DFT results

sulvanite-type Cu3TaSe4, -0.5% uniaxial strain along [111]
functional: TASK
calculated energy band gap: 2.04 eV
observed: unstrained Cu3TaSe4 (P-43m): band gap = 2.43 eV (powder, optical absorption)

CuGaO2 (P3m1), at 4 GPa
functional: SevenNet-l3i5 (machine-learned potential)
volume per atom: 11.9 Å3/atom
observed: CuGaO2 (R-3m) at ambient pressure: volume = 11.32 Å³/atom (diffraction)

Fe2CoPt2Ni3 (Pmm2, no. 25)
functional: DFT (r2SCAN)
remark: doubtful: it includes the strain energy of another functional's geometry
ΔE_f: -0.21 eV atom⁻¹

ZrN (P63/mmc), +1.6% biaxial strain in the (0001) plane, other dimensions held
functional: DFT-PBEsol
remark: without LO-TO splitting
highest phonon wavenumber at q = 0 (without LO–TO splitting): 624 cm⁻¹

SrTaNb2O6 (Amm2), -1% biaxial strain in the (100) plane
functional: DFT (LDA)
density of states N(E) averaged over approximately E_F ± 0.2 eV: 0.394 states/eV per atom
strain-induced change in total energy: 3.324 meV atom⁻¹
mean biaxial stress (tension positive): -3.894 GPa

Ir3Se8 (R-3, no. 148)
functional: DFT-PBEsol
cell parameter a: 8.459 Å
cell parameter along the c axis: 10.22 Å
density: 9.503 g/cm³
average nearest-neighbor distance: 2.472 Å

TiSnS2Se2, sheet, on the lattice of HfSnS2Se2
functional: rev-vdW-DF2
remark: doubtful
work function φ: 6.23 eV

In4HfGeSi2O14 (Cm, no. 8)
functional: MACE-MPA-0 (machine-learned potential)
volume per atom: 13.5 Å3/atom

InAlO3 (R32, no. 155), -0.8% biaxial strain in the (11-20) plane
functional: HSE06@PBE
calculated energy band gap: 4.21 eV

TiTaHfAl9 (Fmm2)
functional: DFT-PBE
density: 5.485 g/cm³
average nearest-neighbor distance: 2.720 Å
cell parameter a: 5.484 Å
b: 8.719 Å
cell parameter along the c axis: 16.46 Å
⟨d_NN⟩ (Hf site, 12-fold coordination): 2.873 Å

WTe2, free-standing 2D crystal
functional: SCAN
IP: 4.83 eV

Mn2PtCdSb2 (Pm, no. 6)
functional: DFT-PBEsol
density of states N(E) averaged over approximately E_F ± 0.4 eV: 0.384 states/eV per atom
largest local spin magnetic moment μ_spin: 3.998 μ_B